DFT results

Within HSE06, orthorhombic disilver selenide [Pnma, orthorhombic] (remark: doubtful) is found to have a computed band-gap energy of 0.31 eV. Experiment gives Ag2Se (β, orthorhombic, P212121) a band gap of 0.15 eV (bulk).
trigonal TaW₂N₃ [P31m, trigonal] was studied in HSE06, where its formation energy equals -0.20 eV/atom.
rhombohedral Nb₃MoS₈ [R3m, rhombohedral] (+3% biaxial (0001) strain at constant perpendicular cell length) was studied in HSE06+D3(BJ), where its D(E) averaged from about 0.4 eV below to about 0.4 eV above E_F equals 0.483 states/eV per atom, its elastic strain energy equals 27.67 meV atom⁻¹ and its mean in-plane normal stress in the tension-positive convention equals 7.793 GPa.
Within PBE0, Lu2Al2GaN5 [R-3m] is found to have a second-order elastic constant C33 of 490.4 GPa, a second-order elastic constant C44 of 110.7 GPa, a ν (Hill average) of 0.279, a polycrystalline P-wave velocity of 6.624 km/s, a transverse elastic wave velocity in the polycrystal of 3.666 km/s and an elastic Debye temperature θ_D of 554.7 K.
orthorhombic Ag₃In [Pmm2, orthorhombic] was studied in WC (remark: doubtful: the cells may differ in a second way, such as a distortion that only some of them made, so their differences needn't come from the stated change), where its average electron speed at the Fermi level equals 10.31 10⁵ m/s.
tetragonal Ti₂WIn [P4/mmm, tetragonal] (uniaxial [110] strain of +1%) was studied in HSE06, where its computed band-gap energy equals 0.00 eV.
delafossite ScCuO2 [R-3m] (-2.4% uniaxial strain along [1-100]) was studied in r2SCAN, where its computed smallest direct gap equals 2.433 eV. Experiment gives unstrained ScCuO2 (3-layer polytype, R-3m) an optical gap of 3.88 eV (powder, UV-vis absorption spectra).
Within HISS, trigonal NaIrS₂ [P3̄m1, trigonal] is found to have an average electron effective mass of 0.41 m_0.
Within r2SCAN+D3(BJ), triclinic AlClIBr [P1, triclinic] (remark: doubtful) is found to have a hole eff. mass (directional harmonic avg.) of 3.017 m_0.
Within TASK, trigonal Sn₃S₃Se₂Te [P3m1, trigonal] is found to have a computed band-gap energy of 0.00 eV.
Within r2SCAN, monoclinic ordered Mg₀.₅Zn₀.₅Se₀.₅Te₀.₅ [Cc, monoclinic] is found to have a hole eff. mass (directional harmonic avg.) of 0.437 m_0, a modulus of rigidity (Hill average) of 20.14 GPa, a VRH Young's modulus of 53.17 GPa, a ν (Hill average) of 0.320 and a polycrystalline P-wave velocity of 4.135 km/s.
monoclinic ordered AlP₀.₅As₀.₅ [P2₁/m, monoclinic] was studied in LDA, where its formation energy equals -0.25 eV/atom.
Within PBEsol, zinc-blende magnesium selenide (ε_biax = +2.25% in the (111) plane) is found to have a computed smallest direct gap of 2.243 eV. Experimentally, unstrained MgSe (zinc blende, F-43m) has a band gap of 4.05 eV (300 K).
orthorhombic PbSi₃CGe₃ [Amm2, orthorhombic] was studied in PBEsol, where its crystal density equals 5.770 g/cm^3, its mean nearest-neighbor separation equals 2.248 Å, its unit-cell parameter a equals 3.625 Å, its lattice parameter b equals 8.372 Å, its lattice parameter c equals 9.890 Å and its average distance from the Pb site to its 4 nearest neighbors equals 2.738 Å.
tetragonal YCoGe [P4/nmm, tetragonal] was studied in LDA, where its D(E) averaged from about 0.4 eV below to about 0.4 eV above E_F equals 0.934 states/eV per atom.
Within AM05, RbBrF2 [P63/mmc] is found to have a computed smallest direct gap of 2.636 eV.
Within HSE06, rhombohedral La₂OSeF₂ [R3̄m, rhombohedral] is found to have a computed smallest direct gap of 3.983 eV.
tetragonal LaGa₆Zn [P4/mmm, tetragonal] was studied in PBEsol, where its formation energy equals -0.35 eV/atom.
Within r2SCAN, Cs5K3S2Se2 [Cm] (+2.4% uniaxial strain along [100], other dimensions held) is found to have a lowest optical-branch frequency at the BZ center (negative for an imaginary mode) of 33.19 1/cm, a direction-averaged optical dielectric constant of 3.186 and a mean long-wavelength refractive index of 1.785.
Within PET-OMAD-S+D3(BJ) (machine-learned potential), MgCu2In2S5 [Cm] (+1.5% biaxial strain in the (010) plane) is found to have an atomic volume of 20.8 Å³/atom.
Within rVV10, monoclinic GaAl₅N₅As [Cm, monoclinic] is found to have a computed band-gap energy of 0.00 eV.
tetragonal NaFeSe₂ [I4̄m2, tetragonal] was studied in MACE-MPA-0 (machine-learned potential) (remark: not the ground state), where its lowest optical-branch frequency at the BZ center (negative for an imaginary mode) equals 70.38 1/cm.
Within OFR2, Ca2SSe [R-3m] (+1.5% biaxial strain in the (0001) plane, other dimensions held) is found to have an elastic strain energy of 3.974 meV atom⁻¹ and a mean in-plane normal stress in the tension-positive convention of 1.979 GPa.
monoclinic ordered Mg₀.₈Zn₀.₂S₀.₄Te₀.₄Se₀.₂ [Cm, monoclinic] was studied in r2SCAN, where its crystal density equals 3.502 g/cm^3, its mean nearest-neighbor separation equals 2.500 Å, its unit-cell parameter a equals 21.85 Å, its lattice parameter b equals 4.237 Å, its lattice parameter c equals 5.964 Å and its lattice parameter β (conventional cell) equals 105.6 deg.